Task: estimate the MACE-MPA-0 (machine-learned potential) result for hexagonal Ga2S3.
Answer: ΔHf -0.7 eV atom⁻¹
In experiments on Ga2S3 (Cc), the formation enthalpy is -516 kJ/mol (298 K, thermochemical tables).

Q: What does DFT (r2SCAN) give for arsenic at the oxygen position in NaCl-type OSr (1 in 16) (remark: doubtful)?
A: The total spin magnetic moment of the cell is 0.998 Bohr magnetons.

Task: estimate the DFT (r2SCAN) result for nitrogen at the sulfur position in Br5Cs2SW (I4mm) (1 in 4).
Answer: lattice parameter a 7.500 Å, lattice constant c 10.99 Å, average distance from the impurity site to its closest neighbour 1.678 Å and per-atom volume change ΔV/V0 -0.146 %

Q: What does DFT (r2SCAN) give for lead at the silicon position in wurtzite-stannite Cu2MgS4Si (1 in 4)?
A: The substitutional energy is 2.1 eV.